DFT results

Formula	Space group	Case	Theory	Remark	Result	measured
Mg-Pt-Ga compound MgPt3Ga3	R3m	(01-18) slab	r2SCAN	-	surface energy per unit area 1.10 J m-2	-
Na2Mg2O3	P21/c	-	HSE06	-	calculated smallest direct band-gap energy Eg,dir 4.23 eV	-
La-In compound LaIn4	Imma	-	r2SCAN	-	net magnetic moment μ 0.00 Bohr magnetons per atom	-
Rb2NdAs5O15	Cc	(10-1) slab	r2SCAN	perhaps lowered by a distortion	surface energy per unit area 0.49 J m-2	-
TlGeS	R-3m	-	vdW-DF3-opt2	-	formation energy from the elements -0.05 eV per atom	-
KGdS4 (potassium gadolinium sulfide)	P4/nbm	-	r2SCAN	-	incompressibility 44 GPa	-
GaV3O9	C2/c	-	r2SCAN	-	average volume per atom 15.0 Å3/atom	-
Sr-Pd-Ga compound Sr2PdGa3	P-6m2	-	r2SCAN	-	net magnetic moment μ 0.00 Bohr magnetons per atom	-
BaTi4Se8	R-3m	-	r2SCAN+rVV10	-	modulus of rigidity 22 GPa; modulus of elasticity 56 GPa	-
Ag2HgSnTeS3	P1	temperature: 600, bands: hse06, carriers: holes, doping: 19	strained cells' stresses (r2SCAN)	-	longitudinal elastic modulus (AMSET input) 65 GPa	-
wolframite-type MnMoO4	-	-	r2SCAN+U+rVV10	-	formation energy from the elements -2.07 eV per atom	MnMoO4 (C2/m): formation enthalpy = -284.8 kcal/mol (298 K, solution calorimetry)
NiGa2O4 (nickel gallium oxide)	Imma	-	Boltzmann equation in r2SCAN+U	without scattering by spins	ratio of κph along the most conductive direction to that along the least conductive (300 K, Boltzmann equation, r²SCAN+U) 1.04; minimum over directions of the lattice thermal conductivity κl at room temperature from Boltzmann transport using r2SCAN with a Hubbard U correction 35.39 W m⁻¹ K⁻¹; r2SCAN+U direction-averaged lattice thermal conductivity κL at room temperature 35.99 W m⁻¹ K⁻¹	NiGa2O4 (alloy, Fd-3m): thermal conductivity = 9 W/(m K) (film, 50 nm, 295 K, time-domain thermoreflectance)
Ga4SnSb2Te	I-42m	-	evGW0	-	calculated E_gap 0.80 eV	-
Y2RuCd	P4/mmm	-	r2SCAN+rVV10	-	average volume per atom 22.6 Å3/atom	-
ZnSnSbP	Cc	(10-1) slab	r2SCAN	-	surface energy per unit area 0.55 J m-2	-
Hf-Fe-Al compound HfFe6Al6	Immm	-	r2SCAN	-	modulus of rigidity 98 GPa; modulus of elasticity 236 GPa	-